Compound  Symmetry  System  Theory  Remark  Result  experimental value
Ba2SrTi3O9  Cmmm  +1.5% biaxial strain in the (001) plane  PBEsol  -  average electron effective mass 0.58 mₑ  -
LaBiTi₂O₆  P4/mmm, #123  at 12 GPa  LAK  -  density of states N(E) averaged over approximately EF ± 0.2 eV 0.596 states/eV per atom  -
NaLaHf2O6  Fm-3m  -  SevenNet-l3i5 (machine-learned potential)  -  ΔHf -3.2 eV atom⁻¹  -
Ga4SeTe5  Cm  on the lattice of Sb4SeTe5  r2SCAN  doubtful  density of states N(E) averaged over approximately EF ± 0.2 eV 0.386 states/eV per atom  -
TiReS₂Se₂  P-6m2, #187  -  PBEsol  -  density of states N(E) averaged over approximately EF ± 0.2 eV 0.546 states/eV per atom  -
Ba₂H₃NO₆  P-62m, #189  +1% uniaxial strain along [0001]  PBE+D4  doubtful  directionally averaged hole effective mass (harmonic mean) 1.638 mₑ  -
Mg₅Zn₂Se₇  Immm, #71  -  vdW-DF-cx  doubtful  directionally averaged hole effective mass (harmonic mean) 0.544 mₑ  -
AuSn₂  Fm-3m, #225  on the lattice of AuGa2  rSCAN  -  density of states N(E) averaged over approximately EF ± 0.2 eV 0.417 states/eV per atom  -
SbB₃N₄  P-6m2, #187  -  PET-OMat-S (machine-learned potential)  doubtful: it includes the strain energy of another functional's geometry  ΔHf 1.1 eV atom⁻¹  -
SrLi₄CTe  R3m, #160  -  PBE  -  a-axis length 4.256 Å; c-axis lattice parameter 24.29 Å; volumetric mass density 3.334 g cm⁻³; average nearest-neighbor distance ⟨dNN⟩ 2.441 Å; minimum distance from Sr to its nearest neighbors 2.762 Å; longest Sr–X distance (X = first-shell neighbor) 3.499 Å  -
VFeSb  F-43m  on the lattice of NbFeSb  PBE+U  doubtful  net magnetization 0.0 μB/atom  -
Pb₃C₂Ge  Pm, #6  -  r2SCAN+rVV10  doubtful: it includes the strain energy of another functional's geometry  ΔHf 1.2 eV atom⁻¹  -
BAlN₂  Cm, #8  -  PBE  -  mean atomic volume 8 Å³ per atom  -
2H-ZnS  -  -  LDA  -  directionally averaged hole effective mass (harmonic mean) 0.419 mₑ  hole mass 0.49 m_e (in the basal plane, top)
Cd₂PbSe₃  I-4m2, #119  -  HSE06  -  calculated minimum direct band gap 1.602 eV  -
YLuTa₂O₈  P2, #3  -  PBEsol  -  GH 73.61 GPa; Hill-averaged Young's modulus 190.3 GPa  -
Ga₂AlBN₄  Pm, #6  -  PBE  -  a-axis length 4.917 Å; unit-cell edge length b 3.045 Å; c-axis lattice parameter 5.304 Å; volumetric mass density 4.878 g cm⁻³; average nearest-neighbor distance ⟨dNN⟩ 1.754 Å; interaxial angle β in the conventional cell 90.63 °  -
W₂ReO₉  P-3m1, #164  -  PET-OMAD-S (machine-learned potential)  -  bulk modulus K 237 GPa  -
YCoO₃  R-3c, #167  -  PET-OMat-S (machine-learned potential)  without LO-TO splitting  top zone-centre optical mode 627 cm^-1  -
NbP  F-43m, #216  -  PBE  -  density of states N(E) averaged over approximately EF ± 0.2 eV 1.095 states/eV per atom; average vF 2.841 10⁵ m/s; total energy with respect to the I41md structure 956.7 meV/atom  -
BAs  P6₃/mmc, #194  -  rev-vdW-DF2  -  ΔHf 0.4 eV atom⁻¹  -
CdZnSSe  Pmm2  +2.25% biaxial strain in the (100) plane  r2SCAN  -  lowest optical phonon frequency at Γ (imaginary shown as negative) 62.88 cm^-1  -
SnPbSi₄Ge₆  Pm, #6  -3% biaxial strain in the (010) plane  PBE  -  density of states N(E) averaged over approximately EF ± 0.4 eV 0.062 states/eV per atom; total energy per atom referenced to zero strain 19.68 meV/atom; ⟨σ∥⟩ (tension positive) -4.295 GPa  -
Ba2ZrTiO6  P4/mmm  at 4 GPa  PBE  -  average electron effective mass 0.63 mₑ  -
La₄Sb₃  I-43d, #220  -  vdW-DF-cx  doubtful: it includes the strain energy of another functional's geometry  ΔHf -1.1 eV atom⁻¹  formation enthalpy -832.1 kJ/mol (300 K, direct-reaction isoperibol calorimetry)
Cs₂HgF₄  I4/mmm, #139  at 2 GPa  PBE+D4  -  average electron effective mass 0.65 mₑ  -
CoWP  Pnma, #62  +3% biaxial strain in the (001) plane  PBE  -  longest W–X distance (X = first-shell neighbor) 3.179 Å; strain perpendicular to the (001) plane -2.238 %  -
Li₄SnO₄  I4/m, #87  -  PET-OMAD-S (machine-learned potential)  -  elastic modulus C44 5.89 GPa; Poisson's ratio from the Hill-averaged bulk and shear moduli 0.374  -
CuPt-ordered InGaSb₂  -  -  PET-OMat-S (machine-learned potential)  -  mean atomic volume 33 Å³ per atom  -
ReVS₄  P-6m2, #187  -  LDA (VWN)  -  calculated band gap 0.0 eV  -
L10 NiFe  -  +0.75% biaxial strain in the (001) plane  AM05  -  net magnetization 1.6 μB/atom  unstrained Fe0.5Ni0.5 (alloy, Fm-3m): saturation moment per atom 1.69 μB (experimental value quoted from Swartzendruber et al.)
Tl₂AuNiBi₂  Pna2₁, #33  -  PBE  -  highest spin magnetic moment among all atomic sites 0.000 Bohr magnetons  -